DFT results

| compound | symmetry | system | functional | result | experiment |
|---|---|---|---|---|---|
| trigonal CrWHS4 | P3m1 | - | r2SCAN+rVV10 | ΔH_f -0.70 eV/atom | - |
| rock-salt TaC | Fm-3m | - | linear response in PBEsol, with spin-orbit coupling | electron-phonon coupling constant λ including spin-orbit coupling 0.77 | - |
| Ca2ZnSn3 | P63/mmc | - | r2SCAN meta-GGA | volume 27.6 Å^3/atom | - |
| rock-salt InAs | Fm-3m | - | r2SCAN meta-GGA | density 6.86 g/cm3; energy above the convex hull of competing phases 241 meV/atom; cohesive energy of the solid 2.78 eV/atom; density of states at the Fermi level 0.58 per eV per atom | InAs (cubic -43m, F-43m): density 5672 kg/m³; InAs (zincblende, F-43m): cohesive energy 600 kJ/mol (heat of atomization at 298 K, from thermochemical data) |
| cubic Sr4Bi3 | I-43d | - | r2SCAN+rVV10 | density 6.29 g/cm3; energy above the convex hull of competing phases 22 meV/atom; cohesive energy of the solid 3.30 eV/atom; density of states at the Fermi level 0.81 per eV per atom | - |
| Nb2ReAl | Fm-3m | wavelength: 633, thickness: 10 | DFT (PBEsol) | C* 8; solar absorption efficiency of a flat surface 41 %; light transmittance τ_v of a layer of thickness 10 nm under daylight illumination 20 %; energy width of the hyperbolic regime 0.00 eV; polarization-dependent reflectance difference (633 nm) 0 points; mean absorption cross section per unit volume of a small sphere in water at wavelengths from 400 to 700 nm 8.5 μm² per μm³ | - |
| Cu5WPS8 | P-4m2 | - | HSE06 hybrid DFT | calculated direct gap E_g^dir 1.89 eV | - |
| Ga2IBr | P-1 | - | r2SCAN+D4 | exfoliation energy per unit area 9.8 meV/Å^2 | - |
| tetragonal PdAu2Cd | P4/mmm | - | r2SCAN meta-GGA | density 14.83 g/cm3; energy above the convex hull of competing phases -27 meV/atom; cohesive energy of the solid 3.31 eV/atom; density of states at the Fermi level 0.21 per eV per atom | - |
| dry ice (CO2) | - | - | r2SCAN meta-GGA | ω_max(Γ) without LO-TO splitting 2392 cm^-1; dominant Raman peak position (120–400 cm⁻¹ window) 136 cm^-1; Raman efficiency of the most intense line between 120 and 400 cm⁻¹ 33.4 10⁻⁹ per cm and steradian; differential Raman cross-section per unit volume summed over all non-LO lines between 120 and 400 cm⁻¹ 33.4 10⁻⁹ per cm and steradian; fraction of the full spectrum's integrated Raman intensity due to the strongest line from 120 to 400 cm⁻¹ 7 % | CO2 (alpha-CO2 (cubic), Pa-3): highest zone-centre phonon 2344 cm⁻¹ (film, 65 K, infrared transmission spectroscopy) |
| CaPtN | Amm2 | - | r2SCAN+rVV10 | ΔH_f -0.75 eV/atom | - |
| hexagonal Li3IrPd2 | P-6m2 | - | r2SCAN meta-GGA | r2SCAN resistivity of a square wire of width 8 nm at 300 K 8.9 uOhm cm | - |